Computed values

the study of a defect (r2SCAN, against HSE06's band edges) run on yttrium aluminum nitride YAl7N8 (Cm), Fe substitutional on Al finished: E_form (mid-gap Fermi level, growth conditions favoring the defect) = 1.05 eV
r2SCANh run on TlCa12Bi7Ge12O48 (R-3) finished: calculated minimum direct energy gap = 3.23 eV, calculated electronic band gap Eg with SOC included = 3.12 eV, mass per unit volume = 5.83 g cm⁻³, decomposition energy ΔEd (compound minus competing phases) = 34 meV atom⁻¹
DFT-r2SCAN run on vanadium iron boride VFe2B4 (Immm), (001) face finished: surface energy γ = 2.38 J m-2
DFT-r2SCAN run on lead hafnium zirconium oxide Pb2HfZrO6 (Cm) finished: atomic volume = 14.5 A^3/atom
r2SCAN, against HSE06's band edges run on Ga7BN8 (Cm), Fe substitutional on Ga finished: defect donor level below the conduction band edge = 2.78 eV, acceptor level above the VBM = 2.62 eV, deepest defect energy level (above the VBM or below the CBM, whichever is closer) = 0.77 eV
r2SCAN+rVV10 run on La-Al compound La2Al17 (R-3m) finished: bulk elastic modulus = 82 GPa
DFT-HSE06 run on Ba3Sb2O8 (R-3m) finished: calculated band gap Eg = 4.64 eV
r2SCAN+rVV10 run on LiAg2Al (Fm-3m) finished: minimum plasma energy ħω_p over all directions = 8.62 eV, highest Drude plasma frequency along any direction = 8.62 eV, plasma energy along the a direction = 8.62 eV, unscreened plasma frequency along b = 8.62 eV, intraband plasma frequency for c-axis polarisation = 8.62 eV, vF (rms) = 13.04 10⁵ m/s
the study of adsorption in HSE06+D4 (starting from r2SCAN+rVV10's structures) run on chalcopyrite AgGaSe2 (I-42d), (110) face finished: adsorption energy of carbon from HSE06 with the D4 dispersion correction = 5.29 eV
DFT-r2SCAN run on PbZn15Si8O32 (P1) finished: high-frequency dielectric constant ε∞ (r2SCAN) = 3.09
DFT-r2SCAN run on palladium gold telluride Pd5AuTe (P4/mmm) finished: mass per unit volume = 11.80 g cm⁻³, decomposition energy ΔEd (compound minus competing phases) = 2 meV atom⁻¹, cohesion energy = 3.93 eV atom⁻¹, density of states at the Fermi level = 0.46 per eV per atom
r2SCAN+rVV10 run on copper tantalum sulfide CuTaS3 (Pnma), (102) face finished: surface energy γ = 0.46 J m-2
r2SCAN+rVV10 run on Ag8Sn3RuTe4S8 (Fmm2), (113) face finished: surface energy γ = 0.47 J m-2
DFT-r2SCAN run on Fe-Co compound FeCo6 (R-3m) finished: mean specific surface energy of the Wulff polyhedron = 2.57 J m-2, particle flatness (Wulff model) = 1, equilibrium crystal shape (ECS) elongation = 1, Wulff shape sphericity Ψ = 0.96, E_form (5 nm NP) = 0.170 eV atom⁻¹
DFT-r2SCAN run on strontium iridium aluminum silicide SrIrAl4Si2 (P4/mmm) finished: atomic volume = 18.5 A^3/atom
DFT-r2SCAN run on La2CuGe6 (Amm2) finished: atomic volume = 21.5 A^3/atom
DFT-PBEsol run on half-Heusler LaPtBi finished: E_form = -1.03 eV atom⁻¹
DFT-HSE06 run on lanthanum nickel phosphide LaNiP (P63/mmc) finished: calculated band gap Eg = 0.00 eV
r2SCAN+U run on alpha-CoV2O6 finished: calculated minimum direct energy gap = 2.40 eV
DFT-r2SCAN run on Ba12La7TmTi8Nb8O60 (P3m1) finished: E_form = -3.37 eV atom⁻¹
r2SCAN+rVV10 run on ZnWB4C16N16 (P-3m1) finished: E_form = 0.23 eV atom⁻¹
r2SCAN+U+rVV10 run on Tl2Mn3F8 (C2/m) (remark: the magnetic order is undecided) finished: magnetic moment = 1.15 μ_B/atom
DFT-r2SCAN run on rock salt CdS finished: atomic volume = 20.3 A^3/atom [experiment: CdS (F-43m): volume = 24.81 Å³/atom (diffraction)]
DFT-r2SCAN run on W5Mo3 (P4/mmm), (112) surface finished: surface energy γ = 3.64 J m-2
DFT-HSE06 run on Cu4CdZnSn2S8 (P-42m) finished: calculated electronic band gap Eg with SOC included = 1.22 eV, mass per unit volume = 4.61 g cm⁻³, decomposition energy ΔEd (compound minus competing phases) = 6 meV atom⁻¹
r2SCAN+rVV10 run on tin telluride Sn5Te6 (R-3m) finished: shear modulus G = 13 GPa, Young's modulus E = 34 GPa
DFT-r2SCAN run on Pr-Pt-Cu compound Pr2Pt5Cu5 (Pmmm) finished: atomic volume = 16.8 A^3/atom
DFT-r2SCAN run on manganese nitride Mn3N (P6322) finished: maximum on-site magnetic moment = 3.11 Bohr magnetons, magnetization = 0.00 T, absolute spin polarisation at the Fermi level = 0.00 %, min(E_non-FM) − EFM = -100 meV per magnetic atom
DFT-r2SCAN run on Y3Zr(PO4)4 (P1) (remark: the magnetic order is undecided) finished: maximum on-site magnetic moment = 0.47 Bohr magnetons, magnetization = 0.04 T, min(E_non-FM) − EFM = -1 meV per magnetic atom
r2SCAN+rVV10 run on α-Li2O, (110) face finished: ionisation potential from a semi-local functional = 5.04 eV, depth of the conduction band minimum below the vacuum level in semilocal DFT = -0.67 eV
DFT-r2SCAN run on V-Os compound VOs (Pm-3m) finished: calculated band gap Eg = 0.00 eV
DFT-r2SCAN run on VSiO3 (C2/c) finished: atomic volume = 10.4 A^3/atom